Computed values

Experiment gives NiSe (P63/mmc) a volume of 15.55 Å³/atom (diffraction). We ran DFT (r2SCAN) on hexagonal NiSe (P63/mmc) and found that its volume is 15.2 Å³/atom. We ran DFT (PBEsol) on monoclinic Mg3SeTe2 (Cc, monoclinic) and found that its volume is 30.8 Å³/atom. We ran rVV10 on tetragonal ordered W0.5Mo2.5Al (P-4m2, tetragonal) and found that its density of states within about 0.4 eV of the Fermi level is 0.439 states/eV per atom. We ran r2SCAN+D3(BJ) on triclinic ordered MoSSe0.75Te0.25 (P1, triclinic) and found that its lattice constant a is 3.265 Å, its lattice constant b is 5.649 Å and its lattice constant c is 13.39 Å. We ran DFT (r2SCAN) on a neutral Hf-on-Ti antisite (site 1 of 2) in HfTi3O8 (Immm) (36-atom cell) and found that its mean outward shift of the defect site's first shell of neighbours is 0.085 Å and its largest shift of a host atom is 0.117 Å. When V4Mn7NiGa4 (P-43m) is calculated with DFT (r2SCAN) (remark: doubtful), the reflectance at 589 nm is 49.45 %, the refractive index at 589 nm is 3.291, the extinction coefficient at 589 nm is 2.762, the refractive index at 193 nm is 1.481 and the extinction coefficient at 193 nm is 2.009. We ran DFT (PBEsol) on Sn substituting for Nb in Ti2NbB4 (Immm) (1 in 5) and found that its density of states within about 0.4 eV of the Fermi level is 0.296 states/eV per atom. When the (110) facet of tetragonal AgKC2 (P4/mmm, tetragonal) (slab thickness = 12.0 Å) is calculated with hybrid DFT (HSE06), the ionization energy is 5.90 eV. We ran DFT (r2SCAN) on a (110)-oriented slab of SnZnRhIr (roughly 9 Å in thickness, outermost Ir sites occupied by Pt) and found that its work function is 4.86 eV. When rhombohedral BiSr2I (R-3m, rhombohedral) is calculated with DFT (r2SCAN), the hole mass (harmonic mean over directions) is 0.456 m_e. We ran LDA+SOC on neutral antisite Se on the Pt sublattice (site 2 of 2) in trigonal Pt3Zr2Se10 (P-3m1, trigonal) (45-atom host supercell) and found that its density of states within about 0.4 eV of the Fermi level is 0.227 states/eV per atom. When a neutral N vacancy (site 1 of 4) in trigonal W3Ta3C2N4 (P3m1, trigonal) (48-atom host supercell) is calculated with DFT (r2SCAN), the density of states within about 0.4 eV of the Fermi level is 0.214 states/eV per atom. When a vanadium-on-Sn substitution in fluorite-type Sn2Pt (substitution level 1/16) is calculated with MS2 (remark: doubtful: it includes the strain energy of another functional's geometry), the substitution energy is 0.47 eV. We ran TM on the (110) facet of tetragonal AlCu2Ta (P4/mmm, tetragonal) (slab thickness = 10.1 Å) and found that its work function is 4.43 eV. When a Zn-on-Tl substitution in tetragonal FeCrTl2F6 (I4/mmm, tetragonal) (substitution level 1/6) is calculated with DFT (r2SCAN), the substitution energy is 1.98 eV. We ran DFT (r2SCAN) on the (11-20) facet of trigonal BiSn3Cu2Au2 (P3m1, trigonal) (slab thickness = 10.7 Å) and found that its mean distance to the nearest neighbour is 2.655 Å, its distance between the film's outermost nuclei is 8.839 Å and its shortest distance between two atoms is 2.596 Å. When neutral antisite Nb on the Mo sublattice in orthorhombic ordered Ta0.5Nb0.5W0.5Mo0.5 (Cmm2, orthorhombic) (36-atom host supercell) is calculated with OFR2 (remark: doubtful), the density of states within about 0.4 eV of the Fermi level is 0.749 states/eV per atom. When the (100) facet of monoclinic AlPt5 (C2/m, monoclinic) (slab thickness = 17.2 Å) is calculated with r2SCAN+SOC, the density of states within about 0.2 eV of the Fermi level is 0.734 states/eV per atom. We ran DFT (r2SCAN) on the (100) facet of orthorhombic Ba2HgAsBi (Cmc2_1, orthorhombic) (slab thickness = 4.8 Å) and found that its ionization energy is 2.54 eV. We ran Stillinger-Weber (force field) on monoclinic ordered Cd0.75Zn0.25Te0.75Se0.25 (Cm, monoclinic) and found that its transverse speed of sound in a polycrystal is 1.958 km/s and its elastic Debye temperature is 207.6 K. When GaMnCo2 (Fm-3m) is measured, the ordered moment is 3 μB (L21, for Mn). When Heusler GaMnCo2 is calculated with DFT (PBEsol), the density of states within about 0.4 eV of the Fermi level is 0.711 states/eV per atom, the spin polarisation near the Fermi level is 56.77 % and the largest spin moment on one atom is 2.627 μB. When neutral antisite Al on the Ca sublattice (4-fold site) in tetragonal AlZnCa4 (P4/mmm, tetragonal) (24-atom host supercell) is calculated with DFT (r2SCAN), the density of states within about 0.4 eV of the Fermi level is 0.647 states/eV per atom. When rhombohedral CuRh4Sc3 (R-3m, rhombohedral) is calculated with DFT (PBEsol), the energy of formation is -0.78 eV/atom. We ran DFT (r2SCAN) on cubic GaMn2Mo (Fm-3m, cubic) (remark: doubtful) and found that its net moment is 1.37 μB/atom. We ran r2SCAN+SOC on a vanadium-on-Nb substitution in trigonal CrMo2NbN4 (P3m1, trigonal) (substitution level 1/4) and found that its density of states within about 0.4 eV of the Fermi level is 0.508 states/eV per atom. We ran DFT (PBEsol) on tetragonal IrCr5 (P4/mmm, tetragonal) and found that its transverse speed of sound in a polycrystal is 3.491 km/s and its elastic Debye temperature is 511.4 K. We ran DFT (r2SCAN) on neutral antisite La on the Y sublattice (site 1 of 2) in tetragonal Pd12Y3La (P4/mmm, tetragonal) (32-atom host supercell) and found that its mean outward shift of the defect site's first shell of neighbours is 0.030 Å and its largest shift of a host atom is 0.047 Å. We ran r2SCAN+D3(BJ) on a two-dimensional (2D) nanosheet of trigonal Zr2HfS6 (P-31m, trigonal) (thickness 1 layer) and found that its electron affinity is 5.19 eV. We ran r2SCAN+SOC on Li substituting for Au (8-fold site) in MgAu6 (P4/mmm) (1 in 24) and found that its density of states within about 0.4 eV of the Fermi level is 0.272 states/eV per atom. When a Ni-on-Fe substitution in cubic TaFeBa2O6 (Fm-3m, cubic) (substitution level 1/4) is calculated with DFT (r2SCAN) (remark: not the ground state; doubtful: the k-mesh, or the interpolation on it, may be too coarse), the mean distance from the doped site to its 6 nearest neighbours is 2.046 Å. When H substituting for N (site 4 of 4) in Hf3Ti4N7 (R-3m) (14.3% H) is calculated with hybrid DFT (HSE06), the density of states within about 0.4 eV of the Fermi level is 0.305 states/eV per atom. We ran BEEF-vdW on the (001) facet of tetragonal Sn6Ru4Y (I-42m, tetragonal) (slab thickness = 14.7 Å) and found that its work function is 4.76 eV.